tetragonal AuSbS2 (P4mm), +2.4% [110] uniaxial strain
functional: PBE+D3(BJ)
cell volume per atom: 21.7 Å³/atom

wurtzite zinc oxide (P6_3mc), +3% [0001] uniaxial strain
functional: rigid-ion Morse (force field)
cell volume per atom: 11.7 Å³/atom
measured: unstrained ZnO (P63mc): volume = 11.90 Å³/atom (293 K, diffraction)